CaPdO3 [Cmcm], neutral Ca vacancy, 30-atom cell, from the pure elements / WC (remark: doubtful: it includes the strain energy of another functional's geometry) / formation energy E_f 8.2 eV
rhombohedral CdAt2 [R-3m] / MGGAC / average electron effective mass 0.40 m0
cubic PuGa2 [Fd-3m] / r2SCAN / calculated energy band gap 0.0 eV
triclinic CsCN4O2 [P-1] / HSE06 / calculated E_g^dir 2.700 eV
aluminum oxychloride, neutral aluminum vacancy defect in a sheet, cell size N_atoms = 24 / LDA (remark: doubtful) / total magnetization of the cell 2.987 μ_B
Cr2GaSe4 [Fd-3m], neutral Se interstitial, 28-atom cell / MS-PBEl / D(E) averaged from about 0.4 eV below to about 0.4 eV above E_F 0.280 states/eV per atom / degree of spin polarisation around E_F 15.62 % / total magnetization of the cell 24.45 μ_B / largest on-site spin moment 3.218 μ_B
monoclinic BaCaN4 [C2], neutral antisite calcium on the barium sublattice, cell size N_atoms = 24 / OFR2 / D(E) averaged from about 0.4 eV below to about 0.4 eV above E_F 0.488 states/eV per atom
triclinic SnPtTa4S12 [P-1] / r2SCAN+D3(BJ) / mass density 6.645 g/cm3 / average nearest-neighbor distance ⟨d_NN⟩ 2.450 angstrom / unit-cell parameter a 6.206 angstrom / length of lattice vector b 6.522 angstrom / lattice constant c 9.405 angstrom / mean nearest-neighbour (NN) distance of platinum for a coordination number of 4 2.358 angstrom
tetragonal Mg4CuO5(110) slab [I4/mmm], 8.4 Å thick layer / PBEsol / magnetic moment 0.1 μB per atom
orthorhombic K2Li4SbAs [Pmm2] / MACE-MPA-0 (machine-learned potential) / compression modulus 21 GPa
orthorhombic Hf2GeSiO8 [Cmm2], vanadium on the silicon site, 1/4 substitution / PBEsol / substitution energy 0.7 eV
monoclinic ScBN2(001) slab [C2/m], 9.8 Å thick layer / rev-vdW-DF2 (remark: doubtful: it includes the strain energy of another functional's geometry) / γ_surf 0.6 J/m^2
rhombohedral PdPt3Te3Se5 [R3] / PBEsol (remark: doubtful: differences from other cells or methods may come from unequal k-meshes, smearings or other settings) / compression modulus 113 GPa
Ti3WIr2, (110) film, about 9 Å thick ({110} on the underlying cubic axes) / HSE06 / calculated energy band gap 0.0 eV
Ga2Al3N5 [R3m] / CAM-B3LYP / calculated widest band gap in the vicinity of the Fermi level 7.382 eV / calculated energy of the lowest unoccupied state relative to the highest occupied state 7.382 eV [expt.: Al0.6Ga0.4N (alloy, wurtzite, P63mc): band gap 4.72 eV (film, 295 K, optical transmission)]
Hf3Ti2S4Se6 [Cm], sheet, 2 layers / r2SCAN+D3(BJ) / E_vac − E_VBM 5.8 eV